Calculated properties

When ordered GeS0.5Se0.5 (space group P2_1/m) is calculated with HSE06@PBE, the calculated band-gap energy is 1.42 eV. In experiments on GeS0.5Se0.5 (alloy, Pnma), the band gap is 1.38 eV (polarised absorption and photoreflectance). We ran DFT (PBE) on YAl4GaN6 (space group C2) and found that its average volume per atom is 9.8 Å3/atom. We ran PBE+D3 on a 2D form of InS (space group P6_3/mmc) (1L nanosheet) and found that its calculated Eg^dir is 1.910 eV. In experiments on bulk InS (Pnnm), the smallest direct gap is 2.45 eV (single crystal, 290 K, electroreflectance). When a 2D form of W2Mo2Se6TeS is calculated with hybrid DFT (HSE06) (remark: doubtful: it includes the strain energy of another functional's geometry), the mixing energy relative to isostructural WMoSe3Te and WMoSe3S sheets is -2.697 meV atom⁻¹. We ran optB88-vdW on a neutral Si vacancy defect (next to 3 Mo, 5 Si and 2 W) in W2MoSi6 (space group Fmmm) (27-atom supercell, elemental reference states) (remark: doubtful: it includes the strain energy of another functional's geometry) and found that its E_f is 2.04 eV. When V substituting for Ta in TiTaC2 (space group R-3m) (1 in 7) is calculated with PET-OMat-S (machine-learned potential), the ΔE_sub is 0.65 eV. We ran MACE-MPA-0 (machine-learned potential) on the (0001) facet of CoIr2 (space group P-3m1) (film thickness 19.1 Å) and found that its surface energy σ is 1.93 J m⁻². When a neutral Si vacancy defect in CaPd2Si2 (space group I4/mmm) (25-atom supercell, elemental reference states) is calculated with TPSS (remark: doubtful: it includes the strain energy of another functional's geometry), the E_f is 1.84 eV. When a 2D form of ordered GeTe0.5Se0.5 is calculated with DFT-LDA, the ionization potential is 4.30 eV. We ran DFT-LDA on 3R-TaS2 and found that its D(E) averaged from about 0.2 eV below to about 0.2 eV above EF is 0.746 states/eV per atom and its average band velocity magnitude at EF is 2.770 10⁵ m/s. When Ge2Sb2Te5 (space group Cm) is calculated with PET-OMat-S (machine-learned potential), the formation enthalpy is -0.08 eV per atom. Experimentally, Ge2Sb2Te5 (layered tetradymite-like, P-3m1) has a formation enthalpy of -96.16 kJ/mol, or -0.1107 eV/atom (298 K, silver-saturated, extrapolated from 455-505 K, EMF of galvanic cells). When HfTiSi2 (space group P21/m) is calculated with SevenNet-l3i5 (machine-learned potential), the average volume per atom is 16.2 Å3/atom.